First-principles data

compound & symmetry & system & functional & remark & result & observed \\
\hline
HfNF & No. 31 & - & DFT (PBEsol) & doubtful: it includes the strain energy of another functional's geometry & formation energy from the elements -2.52 eV per atom & - \\
La3LuO6 & Cm & (010) surface, 5.8 Å film & HSE06 hybrid DFT & doubtful: the cell's symmetry or starting geometry may have kept it from a lower structure & EA 1.06 eV & - \\
Cu3Se2 & P-421m & (100) surface, 6.2 Å film & r2SCAN+D3(BJ) & - & WF 5.53 eV & - \\
Ba2TiO4 & I4/mmm & (001) surface, 20.2 Å film & DFT (PBE) & - & E_vac − E_VBM 3.22 eV & - \\
argutite (GeO2) & - & - & r2SCAN meta-GGA & - & atomic volume 9.3 Å3/atom & volume = 9.26 Å³/atom (diffraction) \\
Si4Ge3C & P-43m & neutral O interstitial, 32-atom cell & optB88-vdW & - & density of states within about 0.4 eV of the Fermi energy 0.059 states/eV per atom & - \\
ZrSn2S6 & No. 164 & zirconium-site tantalum, on 1 of 4 sublattice sites & DFT-LDA & doubtful & total spin magnetic moment of the cell 0.055 μ_B; maximum atom-resolved spin moment 0.014 μ_B & - \\
Pb3Se2Te & No. 11 & (0 1 0) surface plane, 8.8 Å slab & DFT (PBEsol) & - & EA 3.85 eV & - \\
In3PAs2 & No. 156 & (11-20) surface plane, 8.5 Å slab & DFT (PBE) & - & theoretical smallest direct gap 1.019 eV & bulk In3PAs2 (alloy, F-43m): band gap = 0.7 eV (0 K, transmission edge and photoluminescence) \\
Hf3SnGe2Si2O16 & No. 5 & - & SevenNet-l3i5 (machine-learned potential) & - & atomic volume 10.3 Å3/atom & - \\
zinc blende GaN & No. 216 & - & PET-OMat-S (machine-learned potential) & - & ω_max(Γ) of the simulation cell 646.0 cm-1 & - \\
C15 KBi2 & - & bismuth-site germanium, on 1 of 16 sublattice sites & r2SCAN meta-GGA & - & cell length a 9.462 angstrom; ⟨d⟩ from the doped site to its 6 NNs 3.252 angstrom; relative change in volume per atom -0.998 % & - \\
ordered In0.5Ga0.5Se & - & neutral indium-on-gallium antisite in a sheet, simulation box of 48 atoms & r2SCAN meta-GGA & - & thickness between the outermost atoms 3.394 angstrom; average outward displacement of the defect's nearest neighbors 0.161 angstrom; maximum host-atom displacement 0.210 angstrom & - \\
Au2P3 & C2/m & - & r2SCAN meta-GGA & - & cell length a 5.888 angstrom; b 14.44 angstrom; unit-cell edge length c 4.730 angstrom; lattice parameter β (conventional cell) 107.6 deg & a = 5.863, b = 14.439, c = 4.674 Å (X-ray diffraction, on the paper's own axes) \\
ordered Al0.25In0.75N & No. 215 & - & r2SCAN meta-GGA & - & theoretical density 6.284 g/cm³; average nearest-neighbor distance ⟨dNN⟩ 2.008 angstrom; cell length a 4.834 angstrom; avg. distance from Al to its 4 NNs 1.917 angstrom; avg. distance from In to its 4 NNs 2.158 angstrom & - \\
NiFe & No. 166 & (11-20) surface plane, 7.4 Å slab & DFT (PBEsol) & - & theoretical band gap 0.00 eV & - \\
K2TaNbO6 & P4/mmm & neutral O vacancy (next to 2 Nb), 40-atom cell, from the pure elements & r2SCAN meta-GGA & doubtful & defect formation enthalpy ΔHf 5.60 eV & - \\
SrPbTi2O6 & No. 225 & - & DFT (PBE) & - & atomic volume 12.4 Å3/atom & - \\
ZrTiGeSi3 & No. 5 & (1 0 0) surface plane, 8.7 Å slab & DFT (PBE) & doubtful: it includes the strain energy of another functional's geometry & surface energy per unit area 1.55 J/m2 & - \\
LiI & - & (001)-oriented slab, approximately 15 Å thick, with Ag on the outermost Li sites & DFT (PBE) & - & theoretical smallest direct gap 2.520 eV & - \\
body-centered cubic Ba & - & - & DFT (PBEsol) & - & density of states within about 0.4 eV of the Fermi energy 1.404 states/eV per atom; isotropically averaged Drude plasma energy 3.049 eV; bulk resistivity × MFP, directional mean 22.51 10⁻¹⁶ Ω m² & - \\
scheelite ZrGeO4 & - & (0 0 1) surface plane, 7.9 Å slab & optB88-vdW & doubtful: it includes the strain energy of another functional's geometry & surface energy per unit area 1.24 J/m2 & - \\
ordered Mg0.4Zn0.6O & No. 8 & neutral magnesium-on-zinc antisite (site 1 of 3), simulation box of 30 atoms & r2SCAN meta-GGA & - & average outward displacement of the defect's nearest neighbors -0.017 angstrom; maximum host-atom displacement 0.018 angstrom & - \\
InAlO3 & No. 160 & oxygen-site nitrogen (site 1 of 3), doped with 8.33% nitrogen & PBE+D3(BJ) & - & total spin magnetic moment of the cell 1 μ_B; maximum atom-resolved spin moment 0.385 μ_B & - \\